Simulation summary

## titanium molybdenum nitride TiMoN2 (P3m1, No. 156)
PET-OMat-S (machine-learned potential) results
remark: without LO-TO splitting
highest phonon wavenumber at q = 0 (without LO–TO splitting): 606 cm⁻¹

## In2AlSb3 (I-4m2), +1% biaxial strain in the (001) plane, other dimensions held
GGA-PBEsol results
remark: without LO-TO splitting
highest phonon wavenumber at q = 0 (without LO–TO splitting): 297 cm⁻¹

## MgZn4O5 (R-3m)
GGA-PBE results
remark: without LO-TO splitting
highest phonon wavenumber at q = 0 (without LO–TO splitting): 568 cm⁻¹

## NaNbO3 (Amm2)
SevenNet-l3i5 (machine-learned potential) results
remark: without LO-TO splitting
highest phonon wavenumber at q = 0 (without LO–TO splitting): 630 cm⁻¹

## BiCuSeO (P4/nmm, No. 129), 2.5 GPa
GGA-PBEsol results
remark: without LO-TO splitting
highest phonon wavenumber at q = 0 (without LO–TO splitting): 428 cm⁻¹

## ordered Ga0.5In0.5As0.5Sb0.5 (R3m, No. 160)
DFT-LDA results
remark: without LO-TO splitting
highest phonon wavenumber at q = 0 (without LO–TO splitting): 250 cm⁻¹

## LuFeBC (P4mm)
MACE-MPA-0 (machine-learned potential) results
remark: without LO-TO splitting
highest phonon wavenumber at q = 0 (without LO–TO splitting): 1053 cm⁻¹

## tin lead selenide SnPbSe2 (R-3m, No. 166), under biaxial strain of -2.4% in the (10-10) plane
PET-MAD-S 1.6 (machine-learned potential) results
remark: without LO-TO splitting
highest phonon wavenumber at q = 0 (without LO–TO splitting): 140 cm⁻¹

## ordered In0.5Ga0.5S (R3m, No. 160)
PBE+D3(BJ) results
remark: without LO-TO splitting
highest phonon wavenumber at q = 0 (without LO–TO splitting): 323 cm⁻¹

## Sn3CGe2 (P3m1, No. 156)
PET-OMat-S (machine-learned potential) results
remark: without LO-TO splitting
highest phonon wavenumber at q = 0 (without LO–TO splitting): 494 cm⁻¹

## Li5NCl2 (R-3m, No. 166), 6 GPa
GGA-PBEsol results
remark: without LO-TO splitting
highest phonon wavenumber at q = 0 (without LO–TO splitting): 731 cm⁻¹

## mercury chloride HgCl (I4/mmm, No. 139), in the unit cell of HgBr
PBEsol+D3(BJ) results
remark: doubtful: it relaxed to a cell whose proportions differ from the given one's by over 8%; without LO-TO splitting
highest phonon wavenumber at q = 0 (without LO–TO splitting): 260 cm⁻¹
experiment: unstrained HgCl (I4/mmm): highest zone-centre phonon = 270 cm⁻¹ (A1g symmetric Hg-Cl stretch, Raman)

## hcp Ru (P63/mmc), at 6 GPa
WC results
remark: without LO-TO splitting
highest phonon wavenumber at q = 0 (without LO–TO splitting): 280 cm⁻¹

## NaFeAs (P4/nmm), -1% uniaxial strain along [001]
PET-OMat-S (machine-learned potential) results
remark: without LO-TO splitting
highest phonon wavenumber at q = 0 (without LO–TO splitting): 277 cm⁻¹
experiment: unstrained NaFeAs (P4/nmm): highest zone-centre phonon = 281 cm⁻¹ (single crystal, polarised Raman scattering)

## wurtzite CdSe (P63mc, No. 186), +3% strain along the [0001] axis, no transverse cell relaxation
PET-OMAD-S+D3(BJ) (machine-learned potential) results
remark: without LO-TO splitting
highest phonon wavenumber at q = 0 (without LO–TO splitting): 181 cm⁻¹

## BaAgBi intermetallic (P63/mmc, No. 194), 1.5 GPa
r2SCAN meta-GGA results
remark: without LO-TO splitting
highest phonon wavenumber at q = 0 (without LO–TO splitting): 130 cm⁻¹